DFT-r2SCAN predicts that B2 C6 Ca1 (Amm2) has a conduction-band density of states effective mass of 1.21 m₀, a density of states effective mass of holes m_dh of 0.50 m₀, a minimum energy separation to the next conduction band for states near the CBM of 0.51 eV, a lightest principal electron mass of 0.15 m₀, a heaviest principal electron mass of 2.93 m₀ and an energy separation between the CBM and the opposite-spin conduction band edge of 0.00 eV. DFT-r2SCAN gives Cu2 S2 Si1 Te2 Zn1 (C2) a conduction-band density of states effective mass of 0.20 m₀, a density of states effective mass of holes m_dh of 1.74 m₀, a minimum energy separation to the next conduction band for states near the CBM of 0.55 eV, a lightest principal electron mass of 0.18 m₀, a heaviest principal electron mass of 0.22 m₀ and an energy separation between the CBM and the opposite-spin conduction band edge of 0.00 eV. r2SCAN+rVV10 predicts that Bi1 O4 Sc1 (Cmmm) has a conduction-band density of states effective mass of 0.27 m₀, a density of states effective mass of holes m_dh of 1.72 m₀, a minimum energy separation to the next conduction band for states near the CBM of 4.41 eV, a lightest principal electron mass of 0.21 m₀, a heaviest principal electron mass of 0.32 m₀ and an energy separation between the CBM and the opposite-spin conduction band edge of 0.00 eV. r2SCAN+rVV10 gives Cd1 Ga4 Sb4 Se1 (Cm) a conduction-band density of states effective mass of 0.04 m₀, a density of states effective mass of holes m_dh of 0.43 m₀, a minimum energy separation to the next conduction band for states near the CBM of 1.28 eV, a lightest principal electron mass of 0.04 m₀, a heaviest principal electron mass of 0.05 m₀ and an energy separation between the CBM and the opposite-spin conduction band edge of 0.00 eV. r2SCAN+rVV10 predicts that Zn2Ta2O7 (C2/m) has a conduction-band density of states effective mass of 1.48 m₀, a density of states effective mass of holes m_dh of 5.34 m₀, a minimum energy separation to the next conduction band for states near the CBM of 0.90 eV, a lightest principal electron mass of 0.86 m₀, a heaviest principal electron mass of 3.54 m₀ and an energy separation between the CBM and the opposite-spin conduction band edge of 0.00 eV. r2SCAN+rVV10 predicts that C2 N2 (Pbca) has a conduction-band density of states effective mass of 2.36 m₀, a density of states effective mass of holes m_dh of 4.17 m₀, a minimum energy separation to the next conduction band for states near the CBM of 0.11 eV, a lightest principal electron mass of 1.55 m₀, a heaviest principal electron mass of 3.63 m₀ and an energy separation between the CBM and the opposite-spin conduction band edge of 0.00 eV. r2SCAN+rVV10 gives CdZn2O3 (Cc) a conduction-band density of states effective mass of 0.12 m₀, a density of states effective mass of holes m_dh of 2.77 m₀, a minimum energy separation to the next conduction band for states near the CBM of 4.56 eV, a lightest principal electron mass of 0.13 m₀, a heaviest principal electron mass of 0.14 m₀ and an energy separation between the CBM and the opposite-spin conduction band edge of 0.00 eV. r2SCAN+rVV10 predicts that Be1 O3 Zn2 (Imm2) has a conduction-band density of states effective mass of 0.31 m₀, a density of states effective mass of holes m_dh of 2.33 m₀, a lightest principal electron mass of 0.31 m₀, a heaviest principal electron mass of 0.32 m₀, an energy separation between the CBM and the opposite-spin conduction band edge of 0.00 eV and a smallest separation ΔE_min to the next band for near-edge hole states of 0.12 eV. DFT-r2SCAN gives Mg1 O5 Zn4 (P3m1) a conduction-band density of states effective mass of 0.28 m₀, a density of states effective mass of holes m_dh of 2.81 m₀, a minimum energy separation to the next conduction band for states near the CBM of 0.37 eV, a lightest principal electron mass of 0.24 m₀, a heaviest principal electron mass of 0.51 m₀ and an energy separation between the CBM and the opposite-spin conduction band edge of 0.00 eV. r2SCAN+rVV10 gives calcite-type GaBO3 a conduction-band density of states effective mass of 0.67 m₀, a density of states effective mass of holes m_dh of 9.45 m₀, a minimum energy separation to the next conduction band for states near the CBM of 2.07 eV, a lightest principal electron mass of 0.45 m₀, a heaviest principal electron mass of 1.60 m₀ and an energy separation between the CBM and the opposite-spin conduction band edge of 0.00 eV. r2SCAN+rVV10 gives GdBiTe3 (R3m) a conduction-band density of states effective mass of 1.28 m₀, a density of states effective mass of holes m_dh of 0.73 m₀, a minimum energy separation to the next conduction band for states near the CBM of 0.18 eV, a lightest principal electron mass of 0.82 m₀, a heaviest principal electron mass of 1.11 m₀ and an energy separation between the CBM and the opposite-spin conduction band edge of 0.02 eV. r2SCAN+rVV10 predicts that WZ InP has a conduction-band density of states effective mass of 0.09 m₀, a density of states effective mass of holes m_dh of 1.10 m₀, a minimum energy separation to the next conduction band for states near the CBM of 0.34 eV, a lightest principal electron mass of 0.08 m₀, a heaviest principal electron mass of 0.10 m₀ and an energy separation between the CBM and the opposite-spin conduction band edge of 0.00 eV. In experiments on InP (P63mc), the electron mass is 0.078 m_e (nanostructure, along c, magneto-photoluminescence up to 29 T). DFT-r2SCAN gives Mg2CdS3 (Fdd2) a conduction-band density of states effective mass of 0.27 m₀, a density of states effective mass of holes m_dh of 3.34 m₀, a minimum energy separation to the next conduction band for states near the CBM of 0.92 eV, a lightest principal electron mass of 0.26 m₀, a heaviest principal electron mass of 0.28 m₀ and an energy separation between the CBM and the opposite-spin conduction band edge of 0.00 eV. r2SCAN+rVV10 predicts that O4 Sn1 W1 (Pnna) has a conduction-band density of states effective mass of 3.74 m₀, a density of states effective mass of holes m_dh of 4.46 m₀, a minimum energy separation to the next conduction band for states near the CBM of 0.00 eV, a lightest principal electron mass of 0.85 m₀, a heaviest principal electron mass of 17.27 m₀ and an energy separation between the CBM and the opposite-spin conduction band edge of 0.00 eV. DFT-r2SCAN predicts that Ga4GeS4 (Pa-3) has a conduction-band density of states effective mass of 0.21 m₀, a density of states effective mass of holes m_dh of 2.11 m₀, a minimum energy separation to the next conduction band for states near the CBM of 0.20 eV, a lightest principal electron mass of 0.22 m₀, a heaviest principal electron mass of 0.22 m₀ and an energy separation between the CBM and the opposite-spin conduction band edge of 0.00 eV. a calculation of effective masses (r2SCAN on HSE06's structure, without spin-orbit coupling) predicts that Ge1 Mg2 N4 Sn1 (Pmn21) has a conduction-band density of states effective mass of 0.21 m₀, a density of states effective mass of holes m_dh of 4.24 m₀, a direction-averaged hole mass of 1.78 m₀, a minimum energy separation to the next conduction band for states near the CBM of 1.90 eV, a lightest principal electron mass of 0.18 m₀ and a heaviest principal electron mass of 0.24 m₀. r2SCAN+rVV10, without spin-orbit coupling, at 300 K predicts that Ag1 Nd2 Rb1 S4 (Cmcm) has a conduction-band density of states effective mass of 1.18 m₀ and a density of states effective mass of holes m_dh of 1.09 m₀. r2SCAN+rVV10 predicts that Bi1 Ge1 Te3 (R-3) has a conduction-band density of states effective mass of 0.14 m₀, a density of states effective mass of holes m_dh of 0.91 m₀, a minimum energy separation to the next conduction band for states near the CBM of 0.86 eV, a lightest principal electron mass of 0.11 m₀, a heaviest principal electron mass of 0.34 m₀ and an energy separation between the CBM and the opposite-spin conduction band edge of 0.00 eV. DFT-r2SCAN gives tetradymite (Bi2Te2S) (R-3m) a conduction-band density of states effective mass of 0.12 m₀, a density of states effective mass of holes m_dh of 0.15 m₀, an averaged hole mass from the r2SCAN meta-GGA of 0.17 m₀, a minimum energy separation to the next conduction band for states near the CBM of 0.63 eV, a lightest principal electron mass of 0.11 m₀ and a heaviest principal electron mass of 0.19 m₀. DFT-r2SCAN gives chalcopyrite CuAlS2 a conduction-band density of states effective mass of 0.54 m₀, a density of states effective mass of holes m_dh of 1.46 m₀, a minimum energy separation to the next conduction band for states near the CBM of 0.02 eV, a lightest principal electron mass of 0.34 m₀, a heaviest principal electron mass of 0.62 m₀ and an energy separation between the CBM and the opposite-spin conduction band edge of 0.00 eV. Experimentally, CuAlS2 (I-42d) has an electron mass of 0.12 m_e (single crystal, exciton reflectivity analysis). r2SCAN+rVV10 gives Cr1 Ga1 O6 Te1 (P42nm) a conduction-band density of states effective mass of 0.78 m₀, a density of states effective mass of holes m_dh of 6.90 m₀, a minimum energy separation to the next conduction band for states near the CBM of 0.75 eV, a lightest principal electron mass of 0.71 m₀, a heaviest principal electron mass of 0.88 m₀ and an energy separation between the CBM and the opposite-spin conduction band edge of 0.00 eV. DFT-r2SCAN predicts that wurtzite-derived CdGeN2 has a conduction-band density of states effective mass of 0.16 m₀, a density of states effective mass of holes m_dh of 4.74 m₀, a minimum energy separation to the next conduction band for states near the CBM of 2.95 eV, a lightest principal electron mass of 0.16 m₀, a heaviest principal electron mass of 0.17 m₀ and an energy separation between the CBM and the opposite-spin conduction band edge of 0.00 eV. DFT-r2SCAN gives Ca2HgZnS4 (I-42m) a conduction-band density of states effective mass of 0.26 m₀, a density of states effective mass of holes m_dh of 4.27 m₀, a minimum energy separation to the next conduction band for states near the CBM of 1.67 eV, a lightest principal electron mass of 0.24 m₀, a heaviest principal electron mass of 0.35 m₀ and an energy separation between the CBM and the opposite-spin conduction band edge of 0.00 eV. DFT-r2SCAN predicts that Mg5 S4 Se1 (I4/mmm) has a conduction-band density of states effective mass of 0.72 m₀, a density of states effective mass of holes m_dh of 3.13 m₀, a minimum energy separation to the next conduction band for states near the CBM of 0.19 eV, a lightest principal electron mass of 0.36 m₀, a heaviest principal electron mass of 0.37 m₀ and an energy separation between the CBM and the opposite-spin conduction band edge of 0.00 eV.